We ran Tersoff (force field) on ordered Si<sub>0.5</sub>Ge<sub>0.5</sub> (space group P-3m1, #164) (biaxially strained by +1.5% in the (0001) plane) and found that its volume is 21.8 A^3/atom. When KLaSnRuO6 (space group F-43m) is calculated with r2SCAN, the magnetization M is 0.20 μB per atom. When ordered Ga<sub>0.6</sub>Al<sub>0.4</sub>P (space group R3m, #160) (constrained to the Ga<sub>3</sub>Al<sub>2</sub>As<sub>5</sub> lattice) is calculated with PBE0, the calculated bandgap energy is 2.40 eV. When Sn<sub>2</sub>Mn<sub>4</sub>P (space group I4/mcm, #140) is calculated with PBE, the maximum atom-resolved spin moment is 2.420 μ_B. When WHf<sub>2</sub>SiC<sub>4</sub> (space group P3m1, #156) (P = 2 GPa) is calculated with PET-OMAD-S (machine-learned potential), the volume is 13.4 A^3/atom. When In<sub>2</sub>ScYN<sub>4</sub> (space group R-3m, #166) is calculated with PBEsol0, the calculated E<sub>g</sub> (direct) is 3.615 eV. When unstrained AuIn2 (Fm-3m) is measured, the volume is 22.91 Å³/atom (diffraction). When AuIn2 (space group R3m) (-1.5% uniaxial strain along [0001]) is calculated with PET-OMAD-S (machine-learned potential), the volume is 22.7 A^3/atom. We ran r2SCAN on Ni<sub>2</sub>Pd (space group P-3m1, #164) and found that its volume is 12.3 A^3/atom. When Cu<sub>2</sub>Nb (space group P6<sub>4</sub>22, #181) (P = 3 GPa) is calculated with PBE, the volume is 14.1 A^3/atom. When Nb<sub>2</sub>SrBaO<sub>6</sub> (space group Fm-3m, #225) is calculated with WC, the D(E) averaged from about 0.2 eV below to about 0.2 eV above E<sub>F</sub> is 0.251 states/eV per atom. When Cr3AgN (space group P-4m2) is calculated with HSE03, the magnetization M is 0.00 μB per atom. We ran r2SCAN on Tl6SiGeF14 (space group Cmmm) (+2.4% biaxial strain in the (100) plane, other dimensions held) and found that its ⟨d<sub>NN</sub>⟩ is 2.162 Å, its min. Si–1NN distance is 1.703 Å and its d<sub>max</sub> from Si to its first coordination shell is 1.706 Å. When As<sub>2</sub>Se<sub>3</sub> (space group C2/m, #12) (biaxially strained by +1.5% in the (100) plane) is calculated with LDA, the strain energy is 3.372 meV/atom and the mean in-plane stress σ<sub>∥</sub> (positive = tensile) is 1.588 GPa. When Rb<sub>2</sub>HCl (space group P4/mbm, #127) is calculated with PET-OMAD-S (machine-learned potential), the formation energy is -1.03 eV per atom. We ran SCAN on Na<sub>6</sub>GeSe (space group P-6m2, #187) and found that its D(E) averaged from about 0.2 eV below to about 0.2 eV above E<sub>F</sub> is 0.232 states/eV per atom. Experiment gives In0.5Al0.5N (alloy, wurtzite, P63mc) an optical gap of 2.56 eV (film, sputtered on sapphire, degenerate n-type 10^20-10^21 cm-3, Burstein-Moss shifted). When ordered In<sub>0.5</sub>Al<sub>0.5</sub>N (space group P3m1, #156) (+1% uniaxial deformation along [0001]) is calculated with HSE06@PBE, the calculated E<sub>g</sub> (direct) is 1.962 eV.